Al3B3N5Sb (space group Amm2) by rev-vdW-DF2 -> formation energy -0.4 eV/atom
ZnMg2O3 (space group I4/mmm), uniaxially strained by +0.8% along [100] by SevenNet-0 (machine-learned potential) -> energy relative to the unstrained cell 0.406 meV/atom, uniaxial stress, positive in tension 1.689 GPa
SnTiSi2O8 (space group Pmmn) by r²SCAN (remark: doubtful: it includes the strain energy of another functional's geometry) -> formation energy -2.7 eV/atom
Al10MoW (space group P312) by EAM (force field) -> elastic constant C44 14.46 GPa
Co4B3 (space group C2/c), uniaxially strained by +1% along [001] by GGA-PBE -> volume 8 Å³/atom
Ge7C (space group P3m1) by PET-OMat-S (machine-learned potential) -> shear modulus (Hill average) 43.62 GPa, Young's modulus (Hill average) 107.2 GPa, elastic constant C11 121.2 GPa, elastic constant C12 44.02 GPa, elastic constant C13 25.44 GPa, elastic constant C33 163.4 GPa
ZrWC2 (space group Pmm2), -3% uniaxial strain along [001] by LDA -> volume 11 Å³/atom
HfTaSi (space group P3_212) by PET-OMat-S (machine-learned potential) -> lowest optical phonon at the zone centre (negative if imaginary) 58.83 cm⁻¹
Sn5GeSi4 (space group Imm2) by WC -> mean electron effective mass 0.13 m_e
WTaCSi (space group R3m), (0001) biaxial strain, ε = +2% by GGA-PBE -> lattice constant a 3.169 Å, lattice constant c 19.16 Å, density 12.11 g/cm³, mean distance to the nearest neighbour 2.286 Å, shortest distance from C to its first shell of neighbours 2.129 Å, longest distance from C to its first shell of neighbours 2.187 Å
Pt4CoFe3 (space group C2/m) by GGA-PBE -> shortest distance from Pt to its first shell of neighbours 2.670 Å, longest distance from Pt to its first shell of neighbours 2.728 Å
MoTiN2 (space group R-3m) by MACE-MPA-0 (machine-learned potential) -> elastic constant C44 142.0 GPa, Poisson's ratio (Hill average) 0.320, longitudinal speed of sound in a polycrystal 7.731 km/s, transverse speed of sound in a polycrystal 3.980 km/s, elastic Debye temperature 617.8 K
Zr4C3N (space group Pm-3m) by GGA-PBEsol -> density of states within about 0.2 eV of the Fermi level 0.200 states/eV per atom
ZnCaO2 (space group Cm) by BLYP (remark: doubtful: it includes the strain energy of another functional's geometry) -> formation energy -2.5 eV/atom
Pt6Si2Ge (space group P-6) by GGA-PBEsol -> volume 15 Å³/atom
ZnMgSe2 (space group R3m), at 3 gigapascals by GGA-PBEsol -> change in volume -4.756 %
β1-ZnNi by PET-OMat-S (machine-learned potential) -> formation energy -0.3 eV/atom
NiFeB2 (space group I-4m2), -3.6% biaxial strain parallel to (001), zero out-of-plane strain by GGA-PBE -> computed band gap 0.0 eV
NbNaS2 (space group P6_3/mmc) by rVV10 -> computed smallest direct gap 1.337 eV
Mg2SnS3 (space group Immm) by GGA-PBEsol -> hole mass (harmonic mean over directions) 0.225 m_e
Li3Sb (space group Fm-3m) by LDA -> volume 16 Å³/atom; vs observed: volume 17.75 Å³/atom (diffraction)
ZnCoTe2 (space group P-4m2), (001) biaxial strain, ε = +3% by PBEsol+U -> net magnetic moment 0.0 μB/atom
rhombohedral Al4C3, (0001) biaxial strain, ε = +4.5% by PET-MAD-S 1.6+D3(BJ) (machine-learned potential) -> volume 12 Å³/atom; vs observed: unstrained Al4C3 (R-3m): volume 11.42 Å³/atom (diffraction)
Cd2SSe (space group P3m1), (0001) biaxial strain, ε = -4.5% by GGA-PBEsol -> lattice constant a 4.015 Å, lattice constant c 7.150 Å, density 5.588 g/cm³, mean distance to the nearest neighbour 2.513 Å, shortest distance from Cd to its first shell of neighbours 2.488 Å, longest distance from Cd to its first shell of neighbours 2.602 Å